Calculated properties

ordered Hf0.25Zr0.25Ti0.5Si [Pm, #6], +0.5% biaxial strain in the (001) plane by DFT-PBE => volume per atom 16 Å^3/atom
C2Ge5Si5 [Pm] by MACE-MPA-0 (machine-learned potential) => volume per atom 18 Å^3/atom
C [Fd-3m, #227], +5.4% shear strain between [110] and [001] by PBE+D4 => mean high-frequency relative permittivity 5.881, isotropically averaged refractive index n(λ → ∞) 2.425; vs measured: unstrained C (diamond, Fd-3m): electronic permittivity = 5.7, refractive index = 2.42 (average index)
Ag5CuIn2 [Pmm2] by DFT-PBEsol => volumetric mass density 10.11 g/cm^3, avg. NN distance rNN 2.845 Å, cell length a 4.678 Å, lattice constant b 5.772 Å, unit-cell edge length c 5.062 Å, mean distance between the indium site and the 12 closest atoms 2.896 Å
LaCu3Pt2 [P6/mmm] by DFT-r2SCAN => cell length a 5.245 Å, unit-cell edge length c 4.244 Å, volumetric mass density 11.82 g/cm^3, avg. NN distance rNN 2.677 Å, shortest Pt–X distance (X in the first shell) 2.607 Å, maximum first-shell bond length around platinum 2.607 Å
Sr2PtO2S2 [Imm2, #44], at 9 GPa by DFT-PBE => theoretical VBM–CBM gap 0.0 eV
BaMn8P4 [C2/m] by DFT-PBE => highest spin moment of any atom 2.570 Bohr magnetons
FeCo2Ni [P4/mmm], -2% uniaxial strain along [100] by DFT-PBE => theoretical VBM–CBM gap 0.0 eV
TaVCN [R3m] by rVV10 (remark: doubtful: it includes the strain energy of another functional's geometry) => heat of formation -0.7 eV atom⁻¹
cubic AlSb, -1.5% biaxial strain in the (001) plane by DFT-PBE => theoretical VBM–CBM gap 1.2 eV; vs measured: unstrained AlSb (sphalerite, F-43m): band gap = 1.6 eV (298 K)
Tl3AsSe3 [R3m], +1% biaxial strain in the (10-10) plane by DFT-PBE => volume per atom 32 Å^3/atom; vs measured: unstrained Tl3AsSe3 (R3m): volume = 28.50 Å³/atom (diffraction)
ordered Ga0.5Al0.5PN2 [Pmm2, #25] by PBEsol+D3(BJ) => near-Fermi-level density of states (DOS, window half-width ≈ 0.2 eV) 0.132 states/eV per atom
WSSe [P-3m1, #164], +2% biaxial strain in the (0001) plane, other dimensions held by optB88-vdW => theoretical lowest direct bandgap 0.944 eV; vs measured: WSSe (alloy, P63/mmc): optical gap = 1.77 eV (1 layer, micro-photoluminescence peak)
HfCoSi [F-43m, #216] by PET-OMat-S (machine-learned potential) => volume per atom 16 Å^3/atom
Ni3S2 [R32] by DFT-PBEsol => near-Fermi-level density of states (DOS, window half-width ≈ 0.2 eV) 0.413 states/eV per atom
PdNiSi2 [P21/m], -0.75% biaxial strain in the (001) plane by DFT-PBE => near-Fermi-level density of states (DOS, window half-width ≈ 0.2 eV) 0.343 states/eV per atom, energy relative to the unstrained structure 1.254 meV per atom, average in-plane normal stress (+ tensile, − compressive) -1.828 GPa